Calculated properties

When RbInO2 in R3m is calculated with r2SCAN (remark: without LO-TO splitting), the ω_max(Γ) is 480 cm-1.

We ran PET-OMat-S+D3(BJ) (machine-learned potential) on TiCl2 in R3m (remark: without LO-TO splitting) and found that its ω_max(Γ) is 393 cm-1.

When WFe2Ni in P4/mmm (at 5 GPa) is calculated with r2SCAN (remark: without LO-TO splitting), the ω_max(Γ) is 289 cm-1.

When SrPbCu2Sb2 in P-3m1 is calculated with PBEsol (remark: without LO-TO splitting), the ω_max(Γ) is 190 cm-1.

We ran PBEsol on vacancy-ordered double perovskite Cs2PtCl6 (remark: without LO-TO splitting) and found that its ω_max(Γ) is 334 cm-1. In the lab, it shows a highest zone-centre phonon of 335 cm⁻¹ (powder, Raman).

When Ag2Bi2O2SSe in P4mm is calculated with vdW-DF2 (remark: without LO-TO splitting), the ω_max(Γ) is 378 cm-1.

We ran PBEsol on Y4Sc in I4/m (remark: without LO-TO splitting) and found that its ω_max(Γ) is 161 cm-1.

When BaSrAuBi in F-43m is calculated with PET-OMAD-S (machine-learned potential) (remark: without LO-TO splitting), the ω_max(Γ) is 100 cm-1.

We ran LDA on AgNCO in P21/m (remark: without LO-TO splitting) and found that its ω_max(Γ) is 2278 cm-1. In experiments on it, the highest zone-centre phonon is 2152 cm⁻¹ (powder, FT-IR absorption).

When Zr4Hf4SiGe3 in I4mm is calculated with PET-MAD-S 1.6 (machine-learned potential) (remark: without LO-TO splitting), the ω_max(Γ) is 308 cm-1.

When PbSnTeSe in P2_1/m ([100]–[010] shear strain: +3.6%) is calculated with PBEsol (remark: without LO-TO splitting), the ω_max(Γ) is 125 cm-1.

We ran PET-OMat-S+D3(BJ) (machine-learned potential) on Sr2CdBr6 in P-31m (at 1.5 GPa) (remark: without LO-TO splitting) and found that its ω_max(Γ) is 164 cm-1.

We ran PET-OMAD-S (machine-learned potential) on MgTaRuIr in F-43m (remark: without LO-TO splitting) and found that its ω_max(Γ) is 330 cm-1.

We ran rVV10 on orthorhombic GeS in Pnma (-0.8% uniaxial strain along [001]) (remark: without LO-TO splitting) and found that its ω_max(Γ) is 307 cm-1.

We ran HSE06 on Ni4Zn3Al in I4/mmm (remark: without LO-TO splitting) and found that its ω_max(Γ) is 324 cm-1.

We ran GFN1-xTB (tight binding) on Ga5PAs4 in I-4 (remark: without LO-TO splitting) and found that its ω_max(Γ) is 302 cm-1.

When In2PAs in R3m (+2% equibiaxial strain in (0001)) is calculated with PET-OMat-S (machine-learned potential) (remark: without LO-TO splitting), the ω_max(Γ) is 297 cm-1.

When Al2CO in I-42d (uniaxial [100] strain of -1%) is calculated with PBEsol (remark: without LO-TO splitting), the ω_max(Γ) is 806 cm-1.

When CaGa2B2O7 in R32 is calculated with PBEsol (remark: without LO-TO splitting), the ω_max(Γ) is 1255 cm-1.

When Ti4C3N in Pm-3m is calculated with HSE06 (remark: without LO-TO splitting), the ω_max(Γ) is 632 cm-1.

When Li2InGaSe4 in I-4 (uniaxial [001] strain of +2%) is calculated with r2SCAN (remark: without LO-TO splitting), the ω_max(Γ) is 354 cm-1.

We ran PBEsol on zircon-type ScVO4 in I41/amd (remark: without LO-TO splitting) and found that its ω_max(Γ) is 922 cm-1. In the lab, it shows a highest zone-centre phonon of 914.2 cm⁻¹ (powder, Raman).

When Ag3Al in P-6m2 is calculated with PBEsol (remark: without LO-TO splitting), the ω_max(Γ) is 289 cm-1.

When MgCu2SnTe4 in P-42m is calculated with LDA (remark: without LO-TO splitting), the ω_max(Γ) is 294 cm-1.

When Hf3Au2 in I4/mmm is calculated with r2SCAN (remark: without LO-TO splitting), the ω_max(Γ) is 146 cm-1.

We ran PBEsol on Pd7Cd in Fm-3m (uniaxial [110] strain of -1.2%) (remark: without LO-TO splitting) and found that its ω_max(Γ) is 234 cm-1.

When Pb2CdI6 in P-31m (-0.75% equibiaxial strain in (0001)) is calculated with HSE06+D3 (remark: without LO-TO splitting), the ω_max(Γ) is 120 cm-1.

When CdS in P63mc (at 6 GPa) is calculated with PBEsol (remark: without LO-TO splitting), the ω_max(Γ) is 332 cm-1. Measurements on CdS (F-43m) find a highest zone-centre phonon of 246 cm⁻¹ (film, 4.1 nm, 100 K, in situ resonant Raman).

When Mg4PtCuGe2 in P-6m2 is calculated with HSE06 (remark: without LO-TO splitting), the ω_max(Γ) is 313 cm-1.

We ran PBEsol on Zr2SSeTe2 in Imm2 (remark: without LO-TO splitting) and found that its ω_max(Γ) is 271 cm-1.

We ran MACE-MPA-0 (machine-learned potential) on MgAlIn2 in I-4m2 (+1.5% equibiaxial strain in (001)) (remark: without LO-TO splitting) and found that its ω_max(Γ) is 175 cm-1.

We ran PBEsol on Al2SeS in P2/m (remark: without LO-TO splitting) and found that its ω_max(Γ) is 468 cm-1.